First-principles data

Mn3S2Se (I-4m2), -2.4% biaxial strain in the (001) plane by GGA-PBE (remark: not the ground state) → lattice strain Δd/d0 of the (001) planes 3.277 %
ZnSO4 (I-4) by GGA-PBEsol (remark: doubtful) → hole conductivity effective mass (directional harmonic mean) 3.453 m₀
SnSSe, 2D slab by PBEsol+D3(BJ) (remark: doubtful) → VBM depth below vacuum 6.41 eV
LaYAl2O6 (R32) by GGA-PBEsol → unit-cell edge length a 5.309 Å, lattice constant c 12.85 Å, density ρ 5.998 g/cm³, average nearest-neighbor distance 1.983 Å, minimum first-shell coordination distance d_min of Al 1.887 Å, longest center-to-vertex distance in the Al coordination polyhedron 1.909 Å
CrNiAs (P-62m), -1.2% biaxial strain in the (0001) plane by GGA-PBEsol → magnetization M 0.92 μB per atom [experimental value: unstrained CrNiAs (P-62m): saturation moment per atom = 0.3713 μB (powder, 4.2 K, SQUID magnetometry)]
Ti4AlGeC2 (P-6m2) by PET-OMat-S (machine-learned potential) (remark: without LO-TO splitting) → top zone-centre optical mode 639 cm^-1
tetragonal ZrOS, -3.6% biaxial strain in the (110) plane by GGA-PBEsol → average electron effective mass 0.38 m₀
tetragonal AgGaS2, started as I-42d by GGA-PBEsol (remark: doubtful) → static dielectric constant 10.2 [experimental value: static permittivity = 8.41 (average over crystal directions)]
InNbS4 (I-4) by PBE+D3(BJ) → theoretical E_gap 0.94 eV
Te2As2S (C2/m), -1.2% biaxial strain in the (100) plane by PBE+D3(BJ) → strain energy Es 2.557 meV atom⁻¹, avg. in-plane stress (+ = tension) -1.280 GPa
AuMg3 (P6_3/mmc), on the lattice of AuHg3 by r²SCAN+D4 (remark: doubtful) → D(E) averaged from about 0.2 eV below to about 0.2 eV above EF 0.384 states/eV per atom
TiNbO4 (I-4m2), +0.8% biaxial strain in the (001) plane by PW91 → theoretical E_gap 0.00 eV